We ran PBEsol on Mg5Y3 [I4/mmm] and found that its E_f is -0.09 eV per atom.

We ran r2SCAN on AlLiO2 [P6_3/mmc] (at a pressure of 12 GPa) and found that its mean atomic volume is 9.1 Å3/atom. Experimentally, AlLiO2 (P41212) at ambient pressure has a volume of 10.43 Å³/atom (345 K, diffraction).

When Pt [R-3m] is calculated with optB88-vdW, the theoretical bandgap energy is 0.00 eV. Measurements on Pt (Fm-3m) find a band gap of 0 eV (a metal, no gap).

We ran HSE06 on Ba3CdO4 [Cmmm] and found that its mean atomic volume is 19.6 Å3/atom.